DFT results

Formula & Symmetry & Case & experimental value & Theory & Remark & Result \\
\hline
ordered Na$_{0.5}$Li$_{0.5}$NbO$_{3}$ & R3 & neutral point defect $\mathrm{V_{O}}$ (3-fold site), supercell size: 40 atoms & - & DFT-HSE06 & - & calculated widest gap near the Fermi level 3.726 eV; calculated gap between filled and empty levels 0.584 eV \\
Ge2Si3 & C2/m & Mg substituting for Si (site 2 of 3), 1 in 18 & - & PBE+rVV10L & - & calculated widest gap near the Fermi level 0.262 eV; calculated gap between filled and empty levels 0.000 eV \\
ordered Sc$_{0.5}$In$_{0.25}$Ga$_{0.25}$N & Pmm2 & - & - & DFT-PBE & - & calculated widest gap near the Fermi level 1.577 eV; calculated gap between filled and empty levels 1.577 eV \\
Sb$_{2}$Te$_{3}$ & Pnma & neutral point defect $\mathrm{V_{Sb}}$ (7-fold site), supercell size: 40 atoms & undoped Sb2Te3 (R-3m): band gap = 0.3 eV (300 K) & PBE+D3(BJ) & - & calculated widest gap near the Fermi level 0.292 eV; calculated gap between filled and empty levels 0.000 eV \\
1T-HfS$_{2}$ & P$\bar{3}$m1 & point defect $\mathrm{As_{S}}$, -1% biaxial strain in the (0001) plane, 1/18 doping & undoped HfS2 (P-3m1): band gap = 1.96 eV & DFT-HSE06 & - & calculated widest gap near the Fermi level 0.484 eV; calculated gap between filled and empty levels 0.000 eV \\
ordered InTe$_{0.25}$Se$_{0.25}$S$_{0.5}$ & P3m1 & neutral point defect $\mathrm{V_{Se}}$, supercell size: 32 atoms & - & DFT-HSE06 & - & calculated widest gap near the Fermi level 0.588 eV; calculated gap between filled and empty levels 0.588 eV \\
ordered Mg$_{2}$Sn$_{0.5}$Si$_{0.5}$O$_{4}$ & F$\bar{4}$3m & point defect $\mathrm{P_{O}}$ (next to 1 Si), 12.5% P doping & - & DFT-HSE06 & doubtful & calculated widest gap near the Fermi level 0.389 eV \\
Li$_{3}$SbS$_{3}$ & R$\bar{3}$ & neutral point defect $\mathrm{V_{S}}$, supercell size: 28 atoms & - & HSE06@PBE & - & calculated widest gap near the Fermi level 1.530 eV; calculated gap between filled and empty levels 1.530 eV \\
Mo2SSe3 & P3m1 & - & - & r2SCAN+D3(BJ) & - & calculated widest gap near the Fermi level 0.852 eV; calculated gap between filled and empty levels 0.852 eV \\
ordered AgNaCl$_{1.5}$Br$_{0.5}$ & Pmm2 & with +2.4% equibiaxial strain parallel to (001) in the ordered crystal's frame & - & HSE06@PBE & - & calculated widest gap near the Fermi level 3.606 eV; calculated gap between filled and empty levels 3.606 eV \\
PtSnS$_{2}$Se$_{2}$ & P3m1 & neutral point defect $\mathrm{Sn_{S}}$ (next to 3 Sn), supercell size: 24 atoms & - & optB88-vdW & - & calculated widest gap near the Fermi level 0.202 eV; calculated gap between filled and empty levels 0.000 eV \\
KYS2 & R-3m & As substituting for S, 25% As & KYS2 (R-3m): optical gap = 4.01 eV (at room temperature, from photoluminescence excitation spectra, on an Eu-doped single crystal) & DFT-r2SCAN & - & calculated widest gap near the Fermi level 0.630 eV; calculated gap between filled and empty levels 0.000 eV \\
SnZrBa$_{2}$O$_{6}$ & P4/mmm & - & BaZr0.5Sn0.5O3 (alloy, Pm-3m): band gap = 4.2 eV (UV-vis diffuse reflectance at room temperature) & PBE0@PBE & - & calculated widest gap near the Fermi level 4.802 eV; calculated gap between filled and empty levels 4.802 eV \\
ZrTiN2O & Cc & - & - & HSE06+D3(BJ)-ATM & - & calculated widest gap near the Fermi level 2.756 eV; calculated gap between filled and empty levels 2.756 eV \\
SnSiO4 & I-4 & Ag substituting for Si, 1 in 5 & - & DFT-r2SCAN & - & calculated widest gap near the Fermi level 1.928 eV; calculated gap between filled and empty levels 0.000 eV \\
ordered CuIn$_{0.5}$Ga$_{0.5}$O$_{2}$ & P$\bar{3}$m1 & - & - & DFT-HSE06 & - & calculated widest gap near the Fermi level 1.748 eV; calculated gap between filled and empty levels 1.748 eV \\
AlGa$_{2}$P$_{3}$ & P3m1 & neutral point defect $\mathrm{V_{Al}}$ (site 1 of 2), supercell size: 36 atoms & - & DFT-PBEsol & - & calculated widest gap near the Fermi level 0.997 eV; calculated gap between filled and empty levels 0.000 eV \\
PbSiC$_{2}$ & P$\bar{4}$m2 & - & - & PBE0 & - & calculated widest gap near the Fermi level 2.547 eV; calculated gap between filled and empty levels 2.547 eV \\
ordered GeS$_{0.25}$Se$_{0.75}$ & - & neutral point defect $\mathrm{V_{Ge}}$ (next to 2 S and 3 Se) in a sheet, supercell size: 32 atoms & - & DFT (LDA) & - & calculated widest gap near the Fermi level 0.963 eV; calculated gap between filled and empty levels 0.000 eV \\
cubic AlP & - & - & band gap = 2.5 eV (0 K) & PBE0 & - & calculated widest gap near the Fermi level 2.985 eV; calculated gap between filled and empty levels 2.985 eV \\
SiS2-type BeBr$_{2}$ & - & neutral point defect $\mathrm{F_{i}}$, supercell size: 30 atoms & - & PBE+D3(BJ) & - & calculated widest gap near the Fermi level 5.143 eV; calculated gap between filled and empty levels 0.000 eV \\
Zr2GeSiO8 & I-4 & - & - & HSE06@PBE & - & calculated widest gap near the Fermi level 6.361 eV; calculated gap between filled and empty levels 6.361 eV \\
B2AsSb & R3m & S substituting for As, 1 in 16 & - & r2SCAN+rVV10 & - & calculated widest gap near the Fermi level 0.626 eV; calculated gap between filled and empty levels 0.000 eV \\
TiSn3O8 & C222 & neutral F interstitial, 36-atom cell & - & r2SCANh & doubtful & calculated widest gap near the Fermi level 2.509 eV \\
SnHfO$_{4}$ & Cmmm & neutral point defect $\mathrm{V_{O}}$ (next to 1 Hf and 2 Sn), supercell size: 24 atoms & - & DFT-r2SCAN & - & calculated widest gap near the Fermi level 1.228 eV; calculated gap between filled and empty levels 1.228 eV \\
ZnHgSiSe$_{4}$ & I$\bar{4}$ & - & - & AM05 & - & calculated widest gap near the Fermi level 1.096 eV; calculated gap between filled and empty levels 1.096 eV \\
Hf$_{3}$Ge$_{3}$N$_{8}$ & Imm2 & - & - & HSE06@PBE & - & calculated widest gap near the Fermi level 1.813 eV; calculated gap between filled and empty levels 1.813 eV \\
cubic TaKO$_{3}$ & - & neutral point defect $\mathrm{V_{O}}$, supercell size: 40 atoms & undoped TaKO3 (Pm-3m): band gap = 3.6 eV (powder, diffuse reflectance absorption spectroscopy) & DFT-r2SCAN & doubtful: the moment doesn't fit the electron count, so bands are partly filled on this k-mesh & calculated widest gap near the Fermi level 1.506 eV; calculated gap between filled and empty levels 0.000 eV \\
chalcopyrite-type ZnGeP$_{2}$ & - & point defect $\mathrm{Si_{Ge}}$, substituted fraction x = 1/8 & undoped ZnGeP2 (chalcopyrite, I-42d): band gap = 2.2 eV (298 K) & DFT-PBEsol & - & calculated widest gap near the Fermi level 1.110 eV; calculated gap between filled and empty levels 1.110 eV \\
ordered Sc$_{2}$Mg$_{0.5}$Zn$_{0.5}$S$_{4}$ & F$\bar{4}$3m & - & - & DFT (LDA) & - & calculated widest gap near the Fermi level 0.740 eV; calculated gap between filled and empty levels 0.740 eV \\
ordered Sc$_{0.5}$Al$_{0.5}$N & P3m1 & point defect $\mathrm{Se_{N}}$ (site 2 of 6), substituted fraction x = 1/18 & - & DFT-HSE06 & - & calculated widest gap near the Fermi level 3.478 eV; calculated gap between filled and empty levels 0.234 eV; net spin moment of the cell 1 μB; largest spin moment on one atom 0.141 μB \\
InGa3Se3S & P3m1 & - & - & rev-vdW-DF2 & - & calculated widest gap near the Fermi level 0.567 eV; calculated gap between filled and empty levels 0.567 eV \\